First-principles data

| formula | space group | system | method | remark | result | observed |
|---|---|---|---|---|---|---|
| O2Te | Fdd2, no. 43 | - | DFT-r2SCAN | doubtful: it relaxed to a cell whose proportions differ from the given one's by over 8%; without LO-TO splitting | highest optical phonon frequency at Γ 762 cm-1 | O2Te (P43212): highest zone-centre phonon = 786 cm⁻¹ (single crystal, 85 K, Raman scattering) |
| Mn2CoGa | F-43m | +2.4% biaxial strain in the (111) plane, other dimensions held | SevenNet-l3i5 (machine-learned potential) | without LO-TO splitting | highest optical phonon frequency at Γ 219 cm-1 | - |
| B2 RhAl | Pm-3m | -1% uniaxial strain along [110] | DFT-r2SCAN | - | mean atomic volume 13.1 Å^3/atom | - |
| GeSe2 | P6_3mc, no. 186 | -1.5% biaxial strain in the (0001) plane | DFT-r2SCAN | - | electronic density of states near the Fermi level (within about 0.2 eV) 0.183 states/eV per atom | - |
| BaCaCu | I4mm, no. 107 | - | DFT-HSE06 | doubtful: it includes the strain energy of another functional's geometry | ΔH_f 0.03 eV atom⁻¹ | - |
| SeSiY2 | P4/mmm, no. 123 | - | MS-B86bl | - | electronic density of states near the Fermi level (within about 0.2 eV) 0.189 states/eV per atom; mean Fermi velocity ⟨v_F⟩ 5.596 10⁵ m/s | - |
| AlRhRu2 | P2/m, no. 10 | - | DFT-PBEsol | - | ΔH_f -0.21 eV atom⁻¹ | - |
| CdHgBe2Te4 | P3m1 | - | GW (G0W0 from HSE06) | - | calculated E_g^dir 1.625 eV | - |
| K2TlTaSe4 | I-42m | - | DFT-PBEsol | - | electron effective mass m* 1.02 m0 | - |
| AlLuO6W | P312, no. 149 | - | DFT-PBEsol | - | electron effective mass m* 1.10 m0 | - |
| Ba2NaSr | P4mm, no. 99 | - | DFT-PBEsol | doubtful | electron-phonon resistivity at 300 K 85.9 uOhm cm | - |
| half-Heusler AsCdNa | - | - | MACE-MPA-0 (machine-learned potential) | - | lowest zone-center optical phonon frequency (negative if imaginary) 122.7 cm-1 | - |
| YSn | Cmcm | - | DFT (LDA) | - | electronic density of states near the Fermi level (within about 0.2 eV) 0.542 states/eV per atom; mean Fermi velocity ⟨v_F⟩ 4.647 10⁵ m/s | - |
| GaHfRh6 | P4/mmm, no. 123 | - | DFT-PBEsol | - | elastic stiffness constant C33 332.1 GPa; elastic stiffness constant C44 153.5 GPa; Poisson's ratio (Voigt–Reuss–Hill average) 0.320; longitudinal sound velocity v_l (polycrystalline) 5.482 km s⁻¹; polycrystalline transverse sound velocity 2.823 km s⁻¹; Debye temperature derived from elastic moduli 388.5 K | - |
| AuGa2La3 | P4/mmm, no. 123 | -0.75% biaxial strain in the (001) plane | DFT-r2SCAN | - | unit-cell edge length a 3.672 Å; c lattice constant 11.90 Å; crystal density 7.796 g cm⁻³; mean NN distance 3.254 Å; shortest Ga–neighbor distance in the first coordination shell 3.241 Å; longest Ga–X distance (X = first-shell neighbor) 3.296 Å | - |
| BaPb2F6 | Immm | at 2.5 GPa | MGGAC | - | calculated E_g^dir 5.226 eV | - |